Q: What does HSE give for a (010)-oriented surface of InAl5As6 (Cm) (thickness t = 12.2 Å)?
A: The ionization potential (IP) is 5.7 eV.

Q: What does PET-OMat-S (machine-learned potential) give for bismuth on the tellurium site (next to 1 Cd and 3 Hg) in Hg2CdTe3 (P3m1) (site fraction 1/12)?
A: The substitution energy is 1.1 eV.

Task: estimate the GGA-PBEsol result for a neutral silicon vacancy (next to 1 Ge and 3 Si) in ordered Ge0.25Si0.75 (P3m1) (supercell of 72 atoms, under silicon-rich conditions) (remark: doubtful).
Answer: formation energy 2.9 eV

Task: estimate the optB86b-vdW result for a neutral sulfur-on-selenium antisite defect (site 3 of 4) in Ga2Se2S (P1) (30-atom cell, chemical potentials of the pure elements) (remark: doubtful: it includes the strain energy of another functional's geometry).
Answer: formation energy -0.3 eV

Task: estimate the DFT-LDA result for a (11-20)-oriented surface of ordered Ga0.2Al0.8As (R3m) (thickness t = 6.1 Å).
Answer: calculated minimum vertical band gap 0.391 eV

Task: estimate the PBE+D3(BJ) result for Bi2SnMg (R3m).
Answer: density of states within about 0.4 eV of the Fermi energy 0.239 states/eV per atom

Task: estimate the DFT-LDA result for the (11-20) surface of CoAl (P-6m2) (4.1 Å film).
Answer: density of states within about 0.2 eV of the Fermi energy 1.345 states/eV per atom and largest single-site spin moment (m_max) 0.997 μ_B

Task: estimate the rev-vdW-DF2 result for a sheet of ordered Sn0.5Ge0.5Se (Pmc21) (number of layers: 2) (remark: doubtful).
Answer: cleaving energy 0.5 J m-2

Q: What does PBE+D3(BJ) give for InSbTe3 (R3m)?
A: The a-axis length is 4.276 Å, the lattice parameter c is 29.17 Å, the density is 6.680 g/cm³, the mean NN distance is 2.985 Å and the average layer spacing d_avg is 9.723 Å.

Q: What does DFT-LDA give for a (100)-oriented surface of AlAgLi2N2 (Pmn21) (thickness t = 4.8 Å) (remark: doubtful: the cells may differ in a second way, such as a distortion that only some of them made, so their differences needn't come from the stated change)?
A: The ionization potential (IP) is 3.7 eV.

Experiment gives GeS0.5Se0.5 (alloy, Pnma) an ionisation energy of 5.6 eV (XPS).
Q: What does DFT-LDA give for a (010)-oriented surface of ordered GeS0.5Se0.5 (Cm) (thickness t = 5.8 Å)?
A: The ionization potential (IP) is 5.1 eV.

Task: estimate the GGA-PBE result for a neutral tellurium vacancy (site 1 of 4) in ordered Sn0.2Ge0.8S0.2Te0.8 (Cm) (30-atom cell, chemical potentials of the pure elements).
Answer: formation energy 1.8 eV